Calculated properties

| formula | symmetry | case | theory | computed band gap [eV] | lab value |
|---|---|---|---|---|---|
| OsOBr2 | Immm, #71 | on the lattice of OsOCl2 | DFT (LDA) | 0.00 | - |
| Ba6NaCd2In3 | Immm, #71 | +2% biaxial strain in the (010) plane | DFT-HSE06 | 0.00 | - |
| ZnAlPS | R3m | - | DD-RSH-CAM | 3.36 | - |
| CoPSe | P213 | - | HSEsol+SOC | 1.66 | - |
| Y3InN | Pm-3m, #221 | on the lattice of Sc3InN | DFT-HSE06 | 0.00 | - |
| AuCd | Pnma, #62 | on the lattice of AuGa | DFT-PBEsol | 0.00 | - |
| Cr6PdPtN2 | Fm-3m, #225 | +6.75% shear strain between [001] and [110] | r2SCAN+rVV10 | 0.00 | - |
| AgAl4 | R-3m, #166 | on the lattice of CoAl4 | HISS | 0.00 | - |
| ZnPbF6 | R-3 | +3% uniaxial strain along [1-100] | DFT-HSE06 | 4.11 | - |
| tritin tetroxide | P21/c, #14 | - | DFT-r2SCAN | 2.11 | Sn3O4 (P21/c): band gap = 2.61 eV (nanostructure, diffuse reflectance) |
| YZnP | P-6m2 | - | HISS | 0.00 | - |
| PdPt2TeS4Se | P1 | - | HSE06+D3(BJ) | 0.00 | - |
| MgBeZnSe3 | P3m1, #156 | - | HISS | 3.67 | - |
| CuAgAl2Se2Te2 | P1 | - | DFT-r2SCAN | 1.48 | - |
| HfIrCu | Cmcm, #63 | - | DFT-HSE06 | 0.00 | - |
| TaTiSi4 | C2/m | - | HISS | 0.00 | - |
| Zr5Mo | C2/m, #12 | +2.4% biaxial strain in the (001) plane, other dimensions held | DFT-HSE06 | 0.00 | - |
| Sc4BiSb3S4 | I4mm, #107 | - | DFT-HSE06 | 0.00 | - |
| AuAg4 | I4/m, #87 | at 5 GPa | DFT-HSE06 | 0.00 | - |
| Ca2IrRhN2 | Pmmm | on the lattice of Sr2IrRhN2 | vdW-DF | 0.00 | - |
| AlGa3Se4F4 | P3m1, #156 | - | DD-RSH-CAM | 4.45 | - |
| MnFeNiGa | F-43m, #216 | - | DFT-HSE06 | 0.00 | - |
| PbBrI | R-3m, #166 | +1% biaxial strain in the (0001) plane | r2SCAN-L | 2.37 | - |
| InAl5Sb6 | C222, #21 | - | DFT-PBEsol | 1.05 | - |